AgAu5In4Sb4 (P-1), at 1.5 GPa by r²SCAN => density of states within about 0.4 eV of the Fermi level 0.361 states/eV per atom
Bi3Se3O2 (I4/mmm), pressurized to 4 GPa by vdW-DF => theoretical band gap 0.38 eV
TiAlAgTe4 (I-4) by MACE-MPA-0 (machine-learned potential) => bulk modulus 16 GPa
Ir2TiWO8 (Cmm2), -1% equibiaxial strain in (100) by GGA-PBEsol => energy relative to the unstrained cell 4.419 meV/atom, mean in-plane stress, positive in tension -6.227 GPa
InLi2BS4 (Ama2) by PET-MAD-S 1.6 (machine-learned potential) => transverse speed of sound in a polycrystal 2.921 km/s, elastic Debye temperature 363.5 K
AlSc2N3 (Cm) by r²SCAN => electron effective mass 0.59 electron masses
MgSbTe2Br (C2/m) by GGA-PBEsol => hole mass (harmonic mean over directions) 0.443 m_e, shear modulus (Hill average) 15.32 GPa, Young's modulus (Hill average) 38.31 GPa, Poisson's ratio (Hill average) 0.250, longitudinal speed of sound in a polycrystal 2.966 km/s
Al3PAs2 (Immm) by MACE-MPA-0 (machine-learned potential) => lowest optical phonon at the zone centre (negative if imaginary) 98.81 cm⁻¹
orthorhombic germanium(II) sulfide (Pnma) by r2SCAN+rVV10 => lattice constant a 10.59 Å, lattice constant b 3.602 Å, lattice constant c 4.419 Å, density 4.126 g/cm³, mean distance to the nearest neighbour 2.422 Å, shortest distance from S to its first shell of neighbours 2.422 Å; vs measured: a = 10.47, b = 3.641, c = 4.297 Å (diffraction, on the paper's own axes), density 4.24 g/cm³ (orthorhombic)
Cd2SrAs2 (P-3m1) by PBEsol+D3 => lowest optical phonon at the zone centre (negative if imaginary) 59.76 cm⁻¹
AlBP2 (R3m) by PET-MAD-S 1.6 (machine-learned potential) => elastic constant C44 63.08 GPa, Poisson's ratio (Hill average) 0.218, Vickers hardness (empirical estimate) 11.18 GPa, longitudinal speed of sound in a polycrystal 8.878 km/s, transverse speed of sound in a polycrystal 5.333 km/s, elastic Debye temperature 698.3 K
La2AgPtGa4Al8 (I4/mmm) by PET-OMat-S (machine-learned potential) => volume 19.6 Å³ per atom
In4Ir3 (R-3m) by HSE => formation energy -0.26 eV per atom
CoCuLuP2 (I-4m2) by PET-OMat-S (machine-learned potential) => formation energy -0.77 eV per atom
Al2GaSb3 (P3m1), P3m1 site ordering, fraction of unlike pairs = 33% by MS-B86bl (remark: doubtful: the differences between the cells may be largely numerical noise or rounding) => energy relative to the P63mc order 0.234 meV/atom
C16H28CuN2O2 (C2/c), -2.25% equibiaxial strain in (100) by Hartree-Fock => magnetic moment 0.02 μB per atom